Computed values

1. CdMgTe2 (P3m1), (11-20) surface, 4.6 Å film: GGA-PBE theoretical Eg 2.53 eV
2. GeNiSi (F-43m): GGA-PBEsol volume per atom 14.1 Å3/atom
3. W2Mo3 (Fmmm), (010) surface, 6.7 Å film: GGA-PBEsol near-Fermi-level density of states (DOS, window half-width ≈ 0.2 eV) 0.995 states/eV per atom
4. sodium silver telluride (NaAgTe) (P4/nmm): HSE06@PBE theoretical widest DOS gap near the Fermi level EF 1.165 eV, theoretical energy of the lowest unoccupied state relative to the highest occupied state 1.165 eV
5. titanium nitride (Ti2N) (R-3m): PET-MAD-S 1.6 (machine-learned potential) volume per atom 12.5 Å3/atom [lab value: Ti2N (I41/amd): volume 12.58 Å³/atom (diffraction)]
6. gallium aluminum arsenide (GaAl2As3) (P3m1), neutral vacancy on the As sublattice (next to 4 Al), 24-atom supercell, referenced to the pure elements: LDA defect formation energy 3.76 eV
7. Na3SbSeS3 (R3m): r²SCAN εs 13.4
8. SnGe7 (P-43m), neutral Sn vacancy, 32-atom cell, Ge-rich: RPBE defect formation energy 2.48 eV
9. cubic ZrN, (001) facet, 6.9 Å slab: LDA near-Fermi-level density of states (DOS, window half-width ≈ 0.2 eV) 0.327 states/eV per atom
10. Bi5Sb3S6Se6, sheet: rVV10 (remark: doubtful) E_vac − E_VBM 5.59 eV
11. Mg2PCl (P3m1), (11-20) facet, 4.0 Å slab: HSE06@PBE theoretical Eg 2.57 eV
12. Sn2Si3GeN8 (Pm): r²SCAN mass density 4.824 g/cm^3, average nearest-neighbor distance 1.800 Å, unit cell dimension a 7.920 Å, unit cell dimension b 3.091 Å, unit-cell edge length c 8.060 Å, lattice parameter β (conventional cell) 117.9 degrees
13. tantalum vanadium oxide (TaVO5) (P2_1/m), (010) facet, 3.7 Å slab: LDA E_vac − E_VBM 7.18 eV
14. tantalum arsenide (TaAs) (I4_1md), (100) facet, 3.5 Å slab: GGA-PBEsol (remark: doubtful: the gap is so narrow that the bands may be crossed or inverted) theoretical Eg 0.11 eV
15. Hf4C3N (Pm-3m): revPBE (remark: doubtful: it includes the strain energy of another functional's geometry) enthalpy of mixing ΔH_mix from the Fm-3m end members HfN and HfC -59.56 meV per atom
16. SbTaSe4 (Cm), sheet, 2 layers: r²SCAN near-Fermi-level density of states (DOS, window half-width ≈ 0.2 eV) 0.273 states/eV per atom
17. cubic BaCl2 (Fm-3m): LDA volume per atom 30.3 Å3/atom [lab value: volume 32.95 Å³/atom (diffraction)]
18. Ba3SnRu2O9 (P-3m1): GGA-PBEsol (remark: doubtful) largest local spin magnetic moment μ_spin 1.293 μ_B
19. Sc2BiO4Cl (P4/mmm), P substituting for O, 25% P: GGA-PBE (remark: doubtful: the moment doesn't fit the electron count, so bands are partly filled on this k-mesh) theoretical widest DOS gap near the Fermi level EF 1.133 eV, theoretical energy of the lowest unoccupied state relative to the highest occupied state 0.000 eV
20. SrCuO2 (Cmcm), (001) surface, 8.0 Å film: GGA-PBEsol E_vac − E_VBM 3.99 eV
21. indium aluminum oxide (InAlO3) (P6_3/mmc), neutral vacancy on the Al sublattice, supercell of 30 atoms: PBE+D3(BJ) theoretical widest DOS gap near the Fermi level EF 2.146 eV, theoretical energy of the lowest unoccupied state relative to the highest occupied state 0.000 eV
22. neighborite (NaMgF3), (001) facet, 5.3 Å slab: r²SCAN surface energy σ 0.76 J/m2
23. diamond-cubic Ge (Fd-3m), neutral H interstitial defect, 32-atom supercell, referenced to the pure elements: RPBE (remark: doubtful: it includes the strain energy of another functional's geometry) defect formation energy 1.60 eV
24. VSnH (P-6m2): revPBE near-Fermi-level density of states (DOS, window half-width ≈ 0.2 eV) 0.778 states/eV per atom, average band velocity magnitude at EF 2.628 10⁵ m/s